According to r²SCAN, the (0001) surface of Bi2SnSe4 [R-3m] has a surface energy σ of 0.0 J/m^2.

According to r²SCAN, alpha-CsSO2F has an E_form of -1.9 eV atom⁻¹.

At the r²SCAN level, a (100) slab of strontium indium phosphide (Sr3InP3) [#62] shows a surface energy σ of 0.5 J/m^2.

At the r²SCAN level, calcium magnesium fluoride (CaMgF4) [#15] shows a calculated energy band gap of 7.9 eV.

According to the RPA on formation and cohesion (on r2SCAN's orbitals), SrC2-I has a RPA cohesive energy of 5.49 eV atom⁻¹ and a RPA-calculated E_form of -0.24 eV atom⁻¹. In experiments on SrC2 (I4/mmm), the formation enthalpy is -18 kcal/mol, or -0.26 eV/atom (298 K).

According to HSE, terbium chromium boride (TbCrB4) [#55] (remark: 4f levels left out) has a calculated energy band gap of 0.0 eV.

At the r²SCAN level, Co3Ga [P63/mmc] shows a magnetic moment of 1.2 μB/atom.

According to HSE, Sn3Se3S [#11] has a calculated energy band gap of 0.1 eV.

At the GGA-PBEsol level, zirconium ruthenium phosphide (Zr5Ru19P12) [#189] shows a shear modulus μ of 99 GPa and a Young's modulus of elasticity of 264 GPa.

At the r²SCAN level, Mo3Si4 [I4/mmm] shows a D_calc of 6.94 g/cm^3, a formation energy ΔEcp relative to the most competing phases of 34 meV per atom, a crystal binding energy relative to isolated atoms of 5.49 eV atom⁻¹ and a Fermi-level density of states of 0.24 per eV per atom.

According to r2SCAN+rVV10, cesium lead chloride (Cs2PbCl6) [#225] has an atomic volume of 31 Å^3/atom. Experimentally, Cs2PbCl6 (Fm-3m) has a volume of 31.57 Å³/atom (diffraction).

According to r²SCAN, the Ba-Rh-Sn compound Ba2Rh3Sn5 [#72] has an E_form of -0.6 eV atom⁻¹.

At the r²SCAN level, vanadium cobalt boride (V3Co20B6) [#225] shows a maximum magnetic moment on an individual atom of 1.48 Bohr magnetons, a magnetization of 0.90 T and an absolute DOS spin polarization at EF of 50 %.

According to HSE, magnesium zinc phosphide (Mg2ZnP2) [#156] has a calculated smallest direct band-gap energy Eg,dir of 2.21 eV.

At the r2SCAN+U level, BiMn2O2(AsO4) [#62] shows a calculated energy band gap of 2.2 eV.

According to r²SCAN, KSr(CO3)F [#187] has a D_calc of 3.04 g/cm^3, a formation energy ΔEcp relative to the most competing phases of 8 meV per atom and a crystal binding energy relative to isolated atoms of 5.41 eV atom⁻¹.

At the HSE level, Ca4H6O [#186] shows an atomic volume of 14 Å^3/atom.

At the r²SCAN level, a (101) slab of Ag2BeSiSe4 [#82] shows a surface energy σ of 0.4 J/m^2.

At the r²SCAN level, scandium sulfide (Sc3S4) [#65] shows an E_form of -2.2 eV atom⁻¹.

According to r2SCAN+U, NiP2O6 [#15] has a magnetic moment of 0.0 μB/atom.

At the r²SCAN level, PdAs2O6 [#162] shows a D_calc of 6.15 g/cm^3 and a formation energy ΔEcp relative to the most competing phases of -22 meV per atom.

At the the RPA on the spins' coupling (on r2SCAN+U's orbitals) level, Ca3CoNb2O9 [P21/c] (remark: too small to rank the orders) shows an energy of antiparallel relative to parallel spins in the random phase approximation of -1 meV per magnetic atom.

At the r2SCAN+rVV10 level, BaAs2P [#12] shows an E_form of -0.8 eV atom⁻¹.

At the r²SCAN level, cesium thallium fluoride (Cs2TlF6) [#225] shows a bulk modulus B of 15 GPa.

According to r2SCAN+rVV10, rock-salt PbPo has a shear modulus μ of 25 GPa and a Young's modulus of elasticity of 63 GPa.

At the r²SCAN level, lithium nickel germanide (Li2NiGe2) [#141] shows a shear modulus μ of 47 GPa and a Young's modulus of elasticity of 117 GPa.

According to r2SCAN+DMFT at 600 K with a fixed double counting, paramagnetic, nickel platinum silicide (Ni3PtSi4) [#11] has a paramagnetic DMFT band gap of 0.0 eV, a mass renormalisation factor within DMFT of 1.09, a Sommerfeld coefficient γ per formula unit from DMFT of 4.9 mJ/(mol K²), a maximum instantaneous local moment along a single axis (DMFT) of 0.95 Bohr magnetons and a maximum persistent local magnetic moment along one axis in the paramagnetic state (DMFT) of 0.04 Bohr magnetons.

At the r2SCAN+rVV10 level, dimorphite (As4S3) shows an atomic volume of 26 Å^3/atom. In experiments on As4S3 (Pnma), the volume is 26.08 Å³/atom (diffraction).

According to r²SCAN, BaMg2(PO4)2 [#147] has an atomic volume of 15 Å^3/atom.

According to r²SCAN, a (310) slab of Fe-Co compound FeCo4 [#87] has a surface energy σ of 2.5 J/m^2.

According to derived from the RPA on the spins' coupling (on r2SCAN+U's orbitals), NiAsO3 [#162] has an energy gain of the best antiparallel spin arrangement over parallel alignment in the random phase approximation of 8 meV per magnetic atom.

At the r²SCAN level, iron boride (Fe5B6) [#65] shows a magnetic moment of 0.8 μB/atom.